First-principles data

CGe4Sn3 (space group P3m1)
functional: GFN1-xTB (tight binding)
remark: without LO-TO splitting
highest zone-center phonon frequency: 672 cm⁻¹

BaF5Y (space group P4/mmm)
functional: r²SCAN
remark: without LO-TO splitting
highest zone-center phonon frequency: 437 cm⁻¹

CoFe2Ir6 (space group P-31m), (0001) plane strained biaxially by +3%
functional: PET-OMat-S (machine-learned potential)
remark: without LO-TO splitting
highest zone-center phonon frequency: 275 cm⁻¹

BrCs (space group P63/mmc), in the CsI lattice
functional: PBEsol
remark: without LO-TO splitting
highest zone-center phonon frequency: 66 cm⁻¹
experiment: unstrained BrCs (Pm-3m): highest zone-centre phonon = 76.39 cm⁻¹ (measured phonon dispersion)

CaMgSn (space group P63mc)
functional: PBEsol
remark: without LO-TO splitting
highest zone-center phonon frequency: 259 cm⁻¹

PbHgBr2I2 (space group C2/m)
functional: LDA
remark: without LO-TO splitting
highest zone-center phonon frequency: 131 cm⁻¹

ordered Mg0.5Zn0.5Se (space group Pmn21), in the MgCdSe2 lattice
functional: HSE06
remark: without LO-TO splitting
highest zone-center phonon frequency: 262 cm⁻¹

MgZnTe2 (space group Pmc21)
functional: r²SCAN
remark: without LO-TO splitting
highest zone-center phonon frequency: 260 cm⁻¹

GeVZr (space group I4/mmm)
functional: r²SCAN
remark: without LO-TO splitting
highest zone-center phonon frequency: 287 cm⁻¹

CuHf2Pd (space group Fm-3m)
functional: r²SCAN
remark: without LO-TO splitting
highest zone-center phonon frequency: 138 cm⁻¹

Co2MgPd3 (space group P-3m1)
functional: HSE06
remark: without LO-TO splitting
highest zone-center phonon frequency: 285 cm⁻¹

Se5TeTi3 (space group P31m)
functional: rVV10
remark: without LO-TO splitting
highest zone-center phonon frequency: 276 cm⁻¹

HfS6Sn2 (space group P-3m1), in the HfSn2Se6 lattice
functional: r2SCAN+D3(BJ)
remark: without LO-TO splitting
highest zone-center phonon frequency: 333 cm⁻¹

hexagonal Si2W (space group P6222), -1% [1-100] uniaxial strain
functional: r²SCAN
remark: without LO-TO splitting
highest zone-center phonon frequency: 425 cm⁻¹
experiment: Si2W (I4/mmm): highest zone-centre phonon = 450 cm⁻¹ (film, Raman scattering)

Br6LaRb3 (space group R-3)
functional: SevenNet-0 (machine-learned potential)
remark: without LO-TO splitting
highest zone-center phonon frequency: 147 cm⁻¹

Li2IrSb (space group F-43m)
functional: HSEsol
remark: without LO-TO splitting
highest zone-center phonon frequency: 409 cm⁻¹